According to r²SCAN, monoclinic GeNb$_2$O$_6$ (space group Cc, No. 9) has a m$_e$* along b of 2.2 m₀, an electron effective mass at 10° from the normal to the ab plane of 2.4 m₀ and an electron m* at 10° relative to the a axis of 6.7 m₀. At the r²SCAN level, orthorhombic Ni$_6$SnSb (space group Pmm2, No. 25) shows an atomic volume of 13 Å3/atom. According to r²SCAN, cubic YInF$_6$ (space group Fm-3m, No. 225) has a 2p-projected electron count per F site in the occupied bands of 5.6 and an occupied F 2p band center relative to the valence band maximum of -0.91 eV. At the r²SCAN level, hexagonal SrNiAl$_9$ (space group P6$_3$/mmc, No. 194) (remark: metallic, and in good metals electrons carry most of the heat) shows a K/G of 1.71, a longitudinal wave speed c$_L$ of 6.51 km s⁻¹, a transverse acoustic velocity of 3.73 km s⁻¹, an average sound speed v$_{avg}$ of 4.15 km s⁻¹, a characteristic Debye temperature Θ of 471 K and a κ$_{ph}$,min of 1.1 W/mK. At the r²SCAN level, orthorhombic Au$_8$Zn$_2$Si (space group Immm, No. 71) shows a Re ε$_r$ at 633 nm wavelength of -15 and an imaginary part of the dielectric function at 633 nm of 14. According to r2SCAN+rVV10, ErNd2Cs3Se6 (space group C2/m) has a m$_e$* along b of 0.44 m₀, a m$_e$*[100] of 0.45 m₀ and a m$_e$* (⊥ ab) of 0.60 m₀. According to r²SCAN, tetragonal Mg$_2$FeIr$_5$Si$_2$ (space group P4/mbm, No. 127) has a 3d-projected electron count per Fe site in the occupied bands of 6.4, a mean energy of the filled iron 3d states measured from the Fermi level of -4.00 eV, a 5d-projected electron count per Ir site in the occupied bands of 8.3, a mean energy of the filled iridium 5d states measured from the Fermi level of -3.18 eV, a 3p-projected electron count per Si site in the occupied bands of 2.9 and a mean energy of the filled silicon 3p states measured from the Fermi level of -5.37 eV. At the r²SCAN level, orthorhombic La$_5$Ru$_2$Au$_2$ (space group Cmce, No. 64) shows a V$_{zz}$ at the Ru nucleus of -4.46 ×10²¹ V/m², a η of the EFG at Ru of 0.63, a Ru quadrupolar coupling constant C$_Q$ (absolute value) of 49.6 MHz and a highest nuclear quadrupole resonance frequency of ruthenium of 14.0 MHz. According to r²SCAN, trigonal Ti$_{10}$Sb$_6$P (space group P-31m, No. 162) has a V$_{zz}$ at the Sb nucleus of 11.5 ×10²¹ V/m², a η of the EFG at Sb of 0.98, a Sb quadrupolar coupling constant C$_Q$ (absolute value) of 151 MHz, a highest nuclear quadrupole resonance frequency of antimony of 40.0 MHz, a V$_{zz}$ at the P nucleus of -0.81 ×10²¹ V/m² and a η of the EFG at P of 0.00. According to r²SCAN, tetragonal Hf$_2$TiZn$_5$ (space group I4/mmm, No. 139) has a L* value of 78, a CIELAB a* (+ red, − green) of 3, a CIELAB b* of 2 and a chroma C* of 4. At the r²SCAN level, TiZn6Al (space group Cmmm) shows an average Bader charge of Ti of 1.20 e, an average Bader charge of Zn of -0.37 e and an average Bader charge of Al of 1.03 e. According to r2SCAN+rVV10 shifted to the HSE06 gap, AcGaS3 (space group C2/m) has a photon energy hν at the 1 per micron onset of direct absorption of 3.58 eV, a calculated absorption onset energy minus bandgap of 0.82 eV, a photon energy hν at the 10 per micron onset of direct absorption of 4.18 eV, a direct-transition absorption coefficient α(589 nm) of 0.00 per μm and a theoretical maximum power conversion efficiency of a 0.5 μm thick solar cell from direct absorption of 1.3 %. According to r²SCAN, monoclinic Sc$_2$Fe$_2$CP$_2$ (space group C2/m, No. 12) has a net magnetization of 0.0 μ_B/atom. According to r²SCAN, Ba2AgGa4Ge3 (space group P-4m2) has a calculated band gap of 0.0 eV. According to r2SCAN+rVV10, orthorhombic Sr$_4$SbNTe (space group Cmcm, No. 63) has an energy above the convex hull of 26 meV per atom, a cohesive energy E$_c$ of 3.95 eV atom⁻¹, a calculated density of 4.71 g/cc and a ΔE$_f$ with SOC of -1.390 eV atom⁻¹. According to r²SCAN, ZnCo3YB (space group P6/mmm) has a 4d-projected electron count per Y site in the occupied bands of 2.3, a mean energy of the filled yttrium 4d states measured from the Fermi level of -2.61 eV, a 3d-projected electron count per Co site in the occupied bands of 7.9, a mean energy of the filled cobalt 3d states measured from the Fermi level of -2.08 eV, a 3d-projected electron count per Zn site in the occupied bands of 9.9 and a mean energy of the filled zinc 3d states measured from the Fermi level of -7.36 eV. At the HSE level, orthorhombic CsLiPuSe$_3$ (space group Cmcm, No. 63) shows a calculated band gap of 1.1 eV. According to r²SCAN, Tb3Rh3Ga8 (space group Immm) has a small-sphere absorption in water over the 400–700 nm range of 13 μm²/μm³ and a small-sphere absorption in water over the 700–1350 nm range of 5.5 μm²/μm³. According to r²SCAN, monoclinic Na$_2$CuF$_4$ (space group P2$_1$/c, No. 14) has an atomic volume of 13 Å3/atom. As measured, Na2CuF4 (P21/c) has a volume of 12.26 Å³/atom (diffraction). At the r²SCAN level, tetragonal YAg$_2$Sn$_2$ (space group I4/mmm, No. 139) shows a 5p-projected electron count per Sn site in the occupied bands of 3.2 and a mean energy of the filled tin 5p states measured from the Fermi level of -3.20 eV. At the r²SCAN level, Ca5Ag2Zn (space group I4/mcm) shows a plasma energy ħω_p of 3.15 eV, a r.m.s. Fermi speed of 4.14 ×10⁵ m/s, a ρ·λ of 21.5 ×10⁻¹⁶ Ω m², a minimum plasma frequency of 3.04 eV, a largest principal plasma frequency of 3.20 eV and a best-axis ρλ of 20.5 ×10⁻¹⁶ Ω m². According to r2SCAN+rVV10, monoclinic C$_{15}$H$_{17}$NO$_5$S$_2$ (space group P2$_1$, No. 4) has a nearest-neighbour bond length d(C–S) of 1.80 Å. At the r²SCAN level, rhombohedral Zr$_3$NbFe$_8$ (space group R3m, No. 160) (remark: metallic, and in good metals electrons carry most of the heat) shows a K/G of 1.64, a longitudinal wave speed c$_L$ of 5.80 km s⁻¹, a transverse acoustic velocity of 3.36 km s⁻¹, an average sound speed v$_{avg}$ of 3.73 km s⁻¹, a characteristic Debye temperature Θ of 455 K and a κ$_{ph}$,min of 1.2 W/mK. According to HSE, K3CdCr2Cl9 (space group P-3m1) has a calculated band gap of 1.4 eV.